Q: What does r2SCAN meta-GGA give for rhombohedral K$_{2}$Zn(CO$_{3}$)$_{2}$ (space group #166)?
A: The magnetization M is 0.0 μB/atom.

Task: estimate the r2SCAN meta-GGA result for fluorite-type ScH$_{2}$.
Answer: K$_{0}$ 101 GPa
In the lab, ScH2 (Fm-3m) shows a bulk modulus of 114 GPa.

Task: estimate the r²SCAN, of the electrons alone, at long wavelengths result for cubic Cd$_{3}$BeTe$_{4}$ (space group #215).
Answer: birefringence 0.000 and optical refractive index 2.725

Q: What does r2SCAN meta-GGA give for antiperovskite La$_{3}$InN?
A: The cell volume per atom is 27 Å³/atom.
Experiment gives it a volume of 26.96 Å³/atom (diffraction).

Q: What does r2SCAN meta-GGA give for Pt4Si (space group P4/nmm)?
A: The K$_{0}$ is 242 GPa.

Q: What does r2SCAN meta-GGA give for cubic MgZrF$_{6}$?
A: The magnetization M is 0.0 μB/atom.

Task: estimate the HSE06+D3 result for half-Heusler ScPtSb (space group F-43m).
Answer: theoretical electronic band gap 1.0 eV

Task: estimate the r²SCAN+rVV10 result for KMgAs (space group P63/mmc).
Answer: magnetization M 0.0 μB/atom

Q: What does r2SCAN meta-GGA give for Heusler Ni$_{2}$HfAl?
A: The E$_{f}$ is -0.6 eV/atom.
Measurements on it find a formation enthalpy of -232.8 kJ/mol (high-temperature direct synthesis calorimetry).

Q: What does HSE06 hybrid DFT give for rhombohedral Ba$_{2}$SbCl (space group #166)?
A: The theoretical smallest direct band-gap energy E$_{g}$,dir is 1.54 eV.

Task: estimate the r²SCAN+rVV10 result for cubic Cs$_{2}$LiLuCl$_{6}$ (space group #225).
Answer: E$_{f}$ -2.5 eV/atom

Task: estimate the r2SCAN meta-GGA result for double perovskite Ba$_{2}$YSbO$_{6}$.
Answer: ion-clamped dielectric constant 3.95, frequency of the softest optical mode at the Brillouin-zone center 26 cm^-1 and maximum phonon frequency ω$_{max}$ at Γ (with NAC) 760 cm^-1

Task: estimate the a calculation of effective masses (r²SCAN on HSE06's structure, without spin-orbit coupling) result for alpha-LiGaO$_{2}$.
Answer: ⟨m$_{h}$*⟩ (r²SCAN) 1.56 m_0, electron DOS mass 0.43 m_0, minimum directional electron effective mass 0.38 m_0, largest principal value of the conduction-band effective mass tensor 0.58 m_0, energy separation to the next conduction band at the CBM 2.99 eV and density of states effective mass of holes m$_{dh}$ 11.04 m_0

Q: What does r2SCAN meta-GGA give for thallium mercury tin telluride (Tl2HgSnTe4) (space group I-42m)?
A: The ion-clamped dielectric constant is 13.74.

Task: estimate the r²SCAN+rVV10 result for tetragonal AgCu$_{2}$TaS$_{4}$ (space group #111).
Answer: E$_{f}$ -0.6 eV/atom

Q: What does r²SCAN with spin-orbit coupling give for LiGaGe-type LiZnSb?
A: The spin splitting at the top of the valence band with the r2SCAN meta-GGA is 39 meV, the r2SCAN Rashba coefficient α$_{R}$ at the valence band maximum is 0.85 eV Å, the r²SCAN VB-edge uniaxial spin fraction is 50 %, the overall proportion of VBM spin polarization along one axis from r2SCAN is 50 % and the CBM spin splitting (r2SCAN) is 3 meV.